Na₃LiLaBr₅ (space group R3m)
functional: HSEsol
theoretical energy band gap: 0.00 eV

Cs₂HgPtCl₆ (space group I4/mmm)
functional: HSE06
theoretical energy band gap: 2.64 eV

KLaHf₂O₆ (space group R32)
functional: HSE06
theoretical energy band gap: 5.42 eV

NaMnCrTe₂ (space group I4̄m2)
functional: HSE06
theoretical energy band gap: 1.08 eV

Ti2CO2 (space group P-3m1)
functional: r2SCAN+rVV10
theoretical energy band gap: 0.29 eV

Li₂TaNbSe₄ (space group P6̄m2)
functional: HSE06
theoretical energy band gap: 1.06 eV

MgNiIn2 (space group Cmcm)
functional: r²SCAN
theoretical energy band gap: 0.00 eV

Li₂CdSiS₄ (space group I4̄2m)
functional: HSEsol
theoretical energy band gap: 3.73 eV
experiment: Li2CdSiS4 (Pmn21): band gap = 3.76 eV

Sr4CdO5 (space group I4/m)
functional: r2SCANh
theoretical energy band gap: 3.66 eV

Ag₂TaNbS₄ (space group R3m)
functional: r²SCAN
theoretical energy band gap: 0.00 eV

Rb2TlScF6 (space group F-43m)
functional: r2SCAN0
theoretical energy band gap: 8.06 eV

Hf(SeO3)2 (space group P21/c)
functional: HSE06
theoretical energy band gap: 5.69 eV

LuGaF₆ (space group Fm3̄m)
functional: r2SCAN0
theoretical energy band gap: 10.25 eV

InAl₄P₅ (space group I4̄)
functional: r2SCANh
theoretical energy band gap: 2.47 eV

Sr₂ZnO₂Br₂ (space group I4/mmm)
functional: HSE06
theoretical energy band gap: 3.25 eV

Eu₃Al₂P₄ (space group C2/c)
functional: r2SCAN+rVV10
theoretical energy band gap: 0.00 eV

MgBeH4 (space group I-4)
functional: HSE06
theoretical energy band gap: 5.56 eV

zinc-blende ZnTe
functional: HSE06 with spin-orbit coupling
theoretical energy band gap: 2.01 eV
experiment: band gap = 2.26 eV (cubic, 300 K)

LiTlO₂ (space group I4₁/amd)
functional: HSE06
theoretical energy band gap: 1.24 eV

La₂WMoN₆ (space group R3)
functional: HSE06
theoretical energy band gap: 1.98 eV

YGaI (space group P3̄m1)
functional: HSE06
theoretical energy band gap: 0.00 eV

Fe(OH)₃ (space group Pm)
functional: r2SCAN+rVV10
theoretical energy band gap: 1.79 eV

CaMo₃N₆ (space group P6₃/mcm)
functional: HSE06
theoretical energy band gap: 0.00 eV

Cs₂KCrF₅ (space group I4/mmm)
functional: r2SCAN+U+rVV10
theoretical energy band gap: 1.94 eV